Computed values

1. calcium titanate-type magnesium aluminium oxide, C-on-O substitution (next to 3 Al), 6.25% C: r2SCAN+D3(BJ) calculated max. energy gap near EF 2.484 eV, calculated ε(lowest unoccupied) − ε(highest occupied) 0.903 eV
2. Sr₂Bi₂O₂Se₃ (No. 12), P-on-Se substitution (10-fold site), 1 in 9: HSE06 (remark: doubtful: the cell isn't fully relaxed) calculated max. energy gap near EF 1.432 eV, calculated ε(lowest unoccupied) − ε(highest occupied) 0.000 eV
3. InGa₅PAs₅ (No. 6): HSE06 calculated max. energy gap near EF 1.302 eV, calculated ε(lowest unoccupied) − ε(highest occupied) 1.302 eV
4. stannite-type copper cadmium tin sulphide, Hg-on-Cd substitution, 1 in 4: PBE0 calculated max. energy gap near EF 1.582 eV, calculated ε(lowest unoccupied) − ε(highest occupied) 1.582 eV; vs experiment: undoped Cu2CdSnS4 (I-42m): band gap 1.37 eV
5. CdTe (cadmium(II) telluride), Si-on-Te substitution, 12.5% Si: HSE03 (remark: doubtful: the moment doesn't fit the electron count, so bands are partly filled on this k-mesh) calculated max. energy gap near EF 0.786 eV, calculated ε(lowest unoccupied) − ε(highest occupied) 0.000 eV, total magnetic moment per cell 1.215 Bohr magnetons, largest local magnetic moment (spin contribution) 0.247 Bohr magnetons; vs experiment: undoped CdTe (F-43m): band gap 1.45 eV (298 K)
6. NaBa₄CuC₂O₁₀ (No. 121), neutral Ba interstitial, 36-atom cell: PBEsol (remark: doubtful) calculated max. energy gap near EF 1.837 eV
7. CaH4SeO6 (C2/c), S substituting for O (next to 2 H and 1 Se), 1 in 12: RS-DDH calculated max. energy gap near EF 6.133 eV, calculated ε(lowest unoccupied) − ε(highest occupied) 6.133 eV
8. BaBePH (No. 156), B-on-Be substitution, 1 in 9: HSE06 calculated max. energy gap near EF 1.775 eV, calculated ε(lowest unoccupied) − ε(highest occupied) 0.000 eV
9. Zn2PBr (P-4m2), S substituting for Br, 1 in 8: r2SCAN calculated max. energy gap near EF 1.864 eV, calculated ε(lowest unoccupied) − ε(highest occupied) 0.000 eV
10. LaSb₅O₁₂ (No. 166): PBEsol calculated max. energy gap near EF 3.225 eV, calculated ε(lowest unoccupied) − ε(highest occupied) 3.225 eV
11. Y3ScO6 (R-3), Ir substituting for Sc (site 1 of 2), 1 in 4: GW (G₀W₀@PBEsol) calculated max. energy gap near EF 3.855 eV, calculated ε(lowest unoccupied) − ε(highest occupied) 3.855 eV
12. post-perovskite MgGeO3 (Cmcm): HSE06 calculated max. energy gap near EF 4.715 eV, calculated ε(lowest unoccupied) − ε(highest occupied) 4.715 eV; vs experiment: MgGeO3 (Pbca): optical gap 5.68 eV (polycrystal, 295 K, diffuse reflectance)
13. K₃V₅O₁₄ (potassium pentavanadate) (No. 157), S-on-O substitution (site 1 of 4), 1 in 28: LDA calculated max. energy gap near EF 1.610 eV, calculated ε(lowest unoccupied) − ε(highest occupied) 1.610 eV
14. Ga3As2Sb (P-4m2): HSE06 calculated max. energy gap near EF 0.793 eV, calculated ε(lowest unoccupied) − ε(highest occupied) 0.793 eV
15. CsIn₅S₈ (No. 12), neutral S vacancy (site 4 of 4), 28-atom cell: HSE06 calculated max. energy gap near EF 1.906 eV, calculated ε(lowest unoccupied) − ε(highest occupied) 1.906 eV
16. SnS2 (R-3m), Ta substituting for Sn (site 2 of 2), 1 in 12: HSE06+D3(BJ) (remark: doubtful: a missing or small moment may come from starting with too little spin, or none) calculated max. energy gap near EF 0.910 eV, calculated ε(lowest unoccupied) − ε(highest occupied) 0.000 eV, total magnetic moment per cell 0.000 Bohr magnetons, largest local magnetic moment (spin contribution) 0.000 Bohr magnetons; vs experiment: SnS2 (P-3m1): band gap 2.21 eV (single crystal, grown by chemical vapor transport)
17. CdHg3Zn2Te6 (Pm): evGW@r2SCAN calculated max. energy gap near EF 0.675 eV, calculated ε(lowest unoccupied) − ε(highest occupied) 0.675 eV
18. SiBiTe₃, neutral Te on the Bi site in a sheet, 30-atom cell: HISS calculated max. energy gap near EF 1.268 eV, total magnetic moment per cell 1 Bohr magnetons, largest local magnetic moment (spin contribution) 0.365 Bohr magnetons
19. M'-lutetium orthotantalate (No. 13): DD-PBE0 calculated max. energy gap near EF 6.040 eV, calculated ε(lowest unoccupied) − ε(highest occupied) 6.040 eV
20. ZnO (zinc monoxide) (No. 108), Mg-on-Zn substitution, 1 in 16: r2SCAN calculated max. energy gap near EF 1.502 eV, calculated ε(lowest unoccupied) − ε(highest occupied) 1.502 eV; vs experiment: undoped ZnO (wurtzite, P63mc): band gap 3.37 eV (bulk)
21. Ga2AlTe3 (C2/m), neutral O interstitial, 36-atom cell: PBEsol calculated max. energy gap near EF 1.181 eV, calculated ε(lowest unoccupied) − ε(highest occupied) 1.181 eV
22. Al₃NPAs (No. 1): HISS calculated max. energy gap near EF 0.611 eV, calculated ε(lowest unoccupied) − ε(highest occupied) 0.611 eV
23. SO₃ (sulfur(VI) oxide) (No. 14): HSE06+D3(BJ) calculated max. energy gap near EF 7.438 eV, calculated ε(lowest unoccupied) − ε(highest occupied) 7.438 eV
24. HfTi2SiO8 (P2), neutral Ti vacancy (site 2 of 2), 24-atom cell: HSE06 (remark: doubtful) calculated max. energy gap near EF 1.721 eV
25. AgCuCdSiTe₄ (No. 82), Bi-on-Si substitution, 1 in 5: HSE06 calculated max. energy gap near EF 0.661 eV, calculated ε(lowest unoccupied) − ε(highest occupied) 0.456 eV, total magnetic moment per cell 1 Bohr magnetons, largest local magnetic moment (spin contribution) 0.100 Bohr magnetons
26. Al₄PAs₃ (No. 31), neutral P on the Al site (site 2 of 4), 32-atom cell: LDA calculated max. energy gap near EF 0.371 eV, calculated ε(lowest unoccupied) − ε(highest occupied) 0.027 eV
27. SrSiV₂O₈ (No. 147), neutral O vacancy (3-fold site), 36-atom cell: HSE06 (remark: doubtful) calculated max. energy gap near EF 2.475 eV
28. CsScS₂ (No. 166): r2SCAN+rVV10 calculated max. energy gap near EF 1.935 eV, calculated ε(lowest unoccupied) − ε(highest occupied) 1.935 eV
29. perovskite potassium metatantalate, Mo-on-Ta substitution, 1 in 8: r2SCAN+D3(BJ) calculated max. energy gap near EF 1.783 eV, calculated ε(lowest unoccupied) − ε(highest occupied) 0.000 eV; vs experiment: KTaO3 (Pm-3m): band gap 3.6 eV (n-type)
30. Ge7Si7C2 (P1), Sn substituting for Si (site 2 of 7), 1 in 14: PBE0 calculated max. energy gap near EF 0.354 eV, calculated ε(lowest unoccupied) − ε(highest occupied) 0.354 eV
31. ZnGa₂SnN₄ (No. 25), Pb-on-Sn substitution, 1 in 4: MS1 calculated max. energy gap near EF 0.340 eV, calculated ε(lowest unoccupied) − ε(highest occupied) 0.000 eV
32. K₃CrO₈ (No. 121): HSE06 calculated max. energy gap near EF 3.926 eV, calculated ε(lowest unoccupied) − ε(highest occupied) 3.926 eV, largest local magnetic moment (spin contribution) 1.414 Bohr magnetons